barium gadolinium tantalate (Fm-3m)
functional: DFT (r2SCAN)
average volume per atom: 15.5 Å3/atom

GeScTa (P4/nmm)
functional: DFT (r2SCAN)
average volume per atom: 18.9 Å3/atom

Ba3CeS6Sc (R-3c)
functional: r²SCAN+rVV10
average volume per atom: 27.0 Å3/atom

Cr3K3Se8Ta (R-3m)
functional: r²SCAN+rVV10
average volume per atom: 24.6 Å3/atom

Cl4HgLi2 (P-42m)
functional: r²SCAN+rVV10
average volume per atom: 23.8 Å3/atom

La6Zn23 (Fm-3m)
functional: DFT (r2SCAN)
average volume per atom: 18.9 Å3/atom

AuCuPd4 (P4/mmm)
functional: DFT (r2SCAN)
average volume per atom: 14.8 Å3/atom

CFe3Mo3 (Fd-3m)
functional: DFT (r2SCAN)
average volume per atom: 12.5 Å3/atom

CuScTe2 (C2/m)
functional: r²SCAN+rVV10
average volume per atom: 25.0 Å3/atom

BaIn4La (F-43m)
functional: DFT (r2SCAN)
average volume per atom: 28.9 Å3/atom

BaO7Rb2U2 (I4/mmm)
functional: r²SCAN+U
average volume per atom: 18.3 Å3/atom

Al2MgMnRh2Ti2 (P-4m2)
functional: DFT (r2SCAN)
average volume per atom: 14.8 Å3/atom

Ga2Pt2Rh (P-3m1)
functional: DFT (r2SCAN)
average volume per atom: 15.4 Å3/atom

CuV2S4 (F-43m)
functional: DFT (r2SCAN)
average volume per atom: 17.0 Å3/atom

Ga2Rh5Ti (I4/mmm)
functional: DFT (r2SCAN)
average volume per atom: 13.8 Å3/atom

yttrium hydroxysulfate (P2_1/c)
functional: DFT (r2SCAN)
average volume per atom: 11.1 Å3/atom
measured: volume 11.06 Å³/atom (293 K, diffraction)

neptunium tribromide (P6_3/m)
functional: r²SCAN+rVV10
average volume per atom: 29.8 Å3/atom
measured: volume 29.73 Å³/atom (diffraction)

Pd3Zn (Pm-3m)
functional: DFT (r2SCAN)
average volume per atom: 14.5 Å3/atom

RhY4Zn3 (P4/mmm)
functional: DFT (r2SCAN)
average volume per atom: 21.9 Å3/atom

Cu3Au-type CdPt3
functional: DFT (r2SCAN)
average volume per atom: 16.0 Å3/atom

Ba3CaSr4 (Immm)
functional: DFT (r2SCAN)
average volume per atom: 59.5 Å3/atom

O4VZr (I4_1/a)
functional: r²SCAN+U
average volume per atom: 10.7 Å3/atom

CaCl5CsTl2 (Immm)
functional: r²SCAN+rVV10
average volume per atom: 33.0 Å3/atom

Br3SnTl (R3c)
functional: r²SCAN+rVV10
average volume per atom: 34.4 Å3/atom